DFT results

formula  space group  case  method  remark  result  observed
YZr₄N₄  I4/m  -  DFT (LDA)  -  density of states within about 0.4 eV of the Fermi level 0.345 states/eV per atom  -
In₂AlN₃  P3̄m1  (101̄0)-oriented surface, slab thickness = 13.6 Å  WC  doubtful: it includes the strain energy of another functional's geometry  surface energy 2.06 J/m²  -
Ba₂BiNbO₆  R3  neutral V_O defect (3-fold site), cell size N_atoms = 30  hybrid DFT (HSE06)  -  theoretical widest gap near the Fermi level 2.476 eV; theoretical gap between filled and empty levels 2.476 eV  Ba2BiNbO6 (double perovskite, R-3): band gap = 2.8 eV (film, 300 K, UV-vis-NIR absorption)
Al5As4Sb  Imm2  neutral As vacancy (site 1 of 2), 30-atom cell  hybrid DFT (HSE06)  doubtful: the moment doesn't fit the electron count, so bands are partly filled on this k-mesh  theoretical widest gap near the Fermi level 0.252 eV; theoretical gap between filled and empty levels 0.000 eV; net spin moment of the cell 0.750 μB; largest spin moment on one atom 0.073 μB  -